DFT (r2SCAN) gives Y2Mg3Ni2 in Cmmm a volume per atom of 21.5 Å3/atom.

DFT (r2SCAN) predicts that Zr2Ti2As3 in I2_13 has a volume per atom of 17.9 Å3/atom.

When BPO4 (P3121) is measured, the volume is 9.48 Å³/atom (diffraction). DFT (r2SCAN) predicts that BPO4 in P6_1 has a volume per atom of 10.8 Å3/atom.

hybrid DFT (HSE06) gives RbAg2PO4 in I-42m a volume per atom of 15.3 Å3/atom.

DFT (r2SCAN) predicts that RaOs2O6 in R3 has a volume per atom of 15.3 Å3/atom.

In experiments on ScN (Fm-3m), the volume is 11.39 Å³/atom (diffraction). hybrid DFT (HSE06) gives cubic ScN a volume per atom of 11.3 Å3/atom.

DFT (r2SCAN) gives GeP in C2/m a volume per atom of 26.7 Å3/atom.

DFT (r2SCAN) gives LaFe2Ni3 in P6/mmm a volume per atom of 14.9 Å3/atom.

r²SCAN+rVV10 gives Cr2PoO6 in C2/c a volume per atom of 11.2 Å3/atom.

DFT (r2SCAN) gives GdC6 in R-3m a volume per atom of 10.5 Å3/atom.

DFT (r2SCAN) gives CuFe5O8 in R-3m a volume per atom of 10.4 Å3/atom.

As measured, SmBi2O4I (P4/mmm) has a volume of 18.60 Å³/atom (diffraction). r²SCAN+rVV10 gives SmBi2O4I in P4/mmm a volume per atom of 18.7 Å3/atom.

r²SCAN+rVV10 predicts that Mg3FeO4(OH) in P-3m1 has a volume per atom of 9.6 Å3/atom.

In experiments on Ca2NiN2 (I4/mmm), the volume is 15.56 Å³/atom (297 K, diffraction). DFT (PBE) predicts that Ca2NiN2 in I4/mmm has a volume per atom of 15.5 Å3/atom.

Experimentally, LiFeP2O7 (P21) has a volume of 11.60 Å³/atom (diffraction). r²SCAN+U gives LiFeP2O7 in P2_1 a volume per atom of 11.7 Å3/atom.

DFT (r2SCAN) gives Li7SbS2 in P3m1 a volume per atom of 17.0 Å3/atom.

DFT (r2SCAN) gives Sc2PtB in R-3m a volume per atom of 17.1 Å3/atom.

r²SCAN+rVV10 gives Sr2Ni5O12 in P-1 (treated as non-magnetic) a volume per atom of 11.9 Å3/atom.

r²SCAN+rVV10 gives K2BiF5 in Pnma a volume per atom of 16.2 Å3/atom.

DFT (PBE) predicts that ScPtSi in Pnma has a volume per atom of 16.8 Å3/atom.

DFT (r2SCAN) gives Ag2ZrIn in Fm-3m a volume per atom of 19.3 Å3/atom.

DFT (PBE) gives Mg4O(SO4)3 in P-43m a volume per atom of 24.3 Å3/atom.

DFT (r2SCAN) gives KCaGeS3 in Cm a volume per atom of 26.6 Å3/atom.

DFT (r2SCAN) predicts that BaBe2As2 in I4/mmm has a volume per atom of 19.8 Å3/atom.

r²SCAN+rVV10 gives Rb4V2O7 in C2/m a volume per atom of 18.7 Å3/atom.

r²SCAN+U gives Cu2Ni2MnF10 in P2_1/c a volume per atom of 11.6 Å3/atom.

hybrid DFT (HSE06) gives Cu3VO4 in I-42m a volume per atom of 11.9 Å3/atom.

DFT (r2SCAN) predicts that Np2F9 in P422 has a volume per atom of 12.0 Å3/atom.

DFT (r2SCAN) gives Ta3Fe2SiC3 in P4/mmm a volume per atom of 11.4 Å3/atom.

DFT (r2SCAN) gives MgMn2N2 in C2/m a volume per atom of 10.5 Å3/atom.

DFT (r2SCAN) predicts that MgCuGe in P4/nmm has a volume per atom of 16.4 Å3/atom.

r²SCAN+rVV10 predicts that RbGeSb in P6_3mc (treated as non-magnetic) has a volume per atom of 33.5 Å3/atom.